DFT results

HfO$_2$ [#31] was studied in HSE06, where its computed smallest direct gap equals 5.723 eV. In experiments on HfO2 (monoclinic, P21/c), the smallest direct gap is 5.61 eV (powder, 300 K, diffuse reflectance).
Within CAM-B3LYP, ordered Al$_{1.5}$In$_{0.5}$S$_3$ [#8] (biaxially strained by +2% in the (001) plane) is found to have a computed smallest direct gap of 6.351 eV.
Ti$_2$Pt$_2$GaSb [#122] was studied in HSE06, where its computed smallest direct gap equals 1.432 eV.
Within MN12-SX, ScTaO$_4$ [#109] (with the lattice vectors of GaTaO$_4$) is found to have a computed smallest direct gap of 5.548 eV.
Within optB88-vdW, In4GaP5 [Imm2] is found to have a computed smallest direct gap of 0.722 eV. Measurements on Ga0.2In0.8P (alloy, F-43m) find a band gap of 1.54 eV (single crystal, 300 K, direct, absorption).
chalcopyrite CdGeP$_2$ [#122] was studied in HSE06, where its computed smallest direct gap equals 1.703 eV. When CdGeP2 (I-42d) is measured, the band gap is 1.72 eV (chalcopyrite).
Within HSE06, Cu2HgSnTe4 [I-42m] is found to have a computed smallest direct gap of 0.369 eV.
Within HSE06, In$_2$AlSb$_3$ [#44] is found to have a computed smallest direct gap of 0.908 eV.
ordered Sr$_{0.5}$Ba$_{0.5}$O$_2$ [#12] was studied in WC, where its computed smallest direct gap equals 2.370 eV.
α-rhombohedral B was studied in HSE06, where its computed smallest direct gap equals 2.540 eV. Experimentally, B (amorphous) has a smallest direct gap of 1.38 eV (film, from spectral dependence of imaginary permittivity, optical constants).
LiBTiO$_4$ [#82] was studied in HSE06, where its computed smallest direct gap equals 5.839 eV.
SnHfSi$_2$O$_8$ [#12] was studied in HSE06, where its computed smallest direct gap equals 4.744 eV.
Ba$_3$Sn$_2$O$_7$ [#65] (biaxially strained by -1% in the (001) plane) was studied in HSE06, where its computed smallest direct gap equals 3.660 eV.
B3 MgSe (biaxially strained by -1.2% in the (001) plane) was studied in HSE06, where its computed smallest direct gap equals 3.654 eV. Measurements on unstrained MgSe (zinc blende, F-43m) find a band gap of 4.05 eV (300 K).
Within B1WC, ordered Sn$_{0.25}$Si$_{0.75}$ [#160] is found to have a computed smallest direct gap of 1.123 eV.
AcCuOTe [P4/nmm] (-1% biaxial strain in the (001) plane) was studied in HSE06, where its computed smallest direct gap equals 2.230 eV.